First-principles data

HISS run on beta-Ga2O3 (space group C2/m), Ni substituting for Ga (6-fold site), 8.33% Ni (remark: doubtful) finished: computed largest energy gap near the Fermi level = 3.318 eV [experiment: undoped Ga2O3 (beta, monoclinic, C2/m): band gap = 4.6 eV (powder, 300 K, diffuse reflectance)]
RPA@r2SCAN run on Sn2SiTe2SeS (space group Cm) (remark: doubtful: the cell and its end members may not have kept one structure) finished: mixing energy relative to Sn2SiSe3S and Sn2SiTe3S in the Cm structure = 24.32 meV per atom
DFT-PBEsol run on triclinic PbSnS2 (space group P1) finished: unit cell dimension a = 4.106 Å, unit cell dimension b = 7.117 Å, unit-cell edge length c = 10.87 Å
PBEsol+DMFT run on rhombohedral Pd3Sn (space group R-3m) finished: largest paramagnetic-state d-shell local moment at long times = 0.011 μ_B, maximum equal-time d-shell moment = 0.674 μ_B, quasiparticle mass enhancement 1/Z = 1.027
PET-OMAD-S (machine-learned potential) run on monoclinic CaMgAuIn (space group C2/m) finished: lowest q = 0 optical phonon frequency ν_opt (minus sign if imaginary) = 57.53 cm-1
DFT (LDA) run on monoclinic ordered Bi2S0.5Se2.5 (space group Cm) (remark: doubtful: it includes the strain energy of another functional's geometry) finished: heat of formation = -0.4 eV atom⁻¹
hybrid DFT (HSE06) run on tetragonal TbIr2Si2(100) (space group P4/nmm), thickness t = 6.1 Å finished: work function Φ = 4.2 eV
DFT-PBEsol run on orthorhombic Hg3STe2(010) (space group Cmc2_1), thickness t = 3.8 Å finished: EA = 4.2 eV
DFT (r2SCAN) run on ordered Sn0.5Ge0.5Bi2Te4, substitutional Zr impurity at the Bi site (Zr_Bi) (site 2 of 2) in a sheet, on 1 of 8 sublattice sites (remark: doubtful) finished: work function Φ = 4.2 eV
PBE0-1/3 run on Al6C3N2 (space group R-3m), H substituting for N, 1 in 8 finished: computed largest energy gap near the Fermi level = 2.406 eV, computed gap between the highest occupied and lowest unoccupied levels = 2.406 eV
optPBE-vdW run on orthorhombic plutonium diantimonide (PuSb2) (space group Cmce) finished: density of states within about 0.4 eV of the Fermi energy = 2.274 states/eV per atom, spin polarisation in the vicinity of the Fermi level = 81.18 %, largest local spin magnetic moment μ_spin = 5.034 μ_B
DFT-PBEsol run on Mg6AgAl (space group Fmmm) finished: atomic volume = 20 Å3/atom
hybrid DFT (HSE06) run on Cs4HBr3 (space group Cmmm) finished: computed largest energy gap near the Fermi level = 4.044 eV, computed gap between the highest occupied and lowest unoccupied levels = 4.044 eV
HISS run on rhombohedral InAl2B2As5(11-20) (space group R3m), thickness t = 3.8 Å finished: computed energy band gap = 2.3 eV
PET-OMat-S (machine-learned potential) run on Cd2Hg2SeTe3 (space group P-4m2), Ga substituting for Hg, 1 in 8 finished: substitutional energy = -0.3 eV
PET-OMAD-S (machine-learned potential) run on NbMo2Se4Te2, neutral antisite Te on the Se sublattice (Te_Se) (next to 2 Mo and 1 Nb) in a sheet, supercell size: 27 atoms, reference: pure elements finished: formation energy = 0.7 eV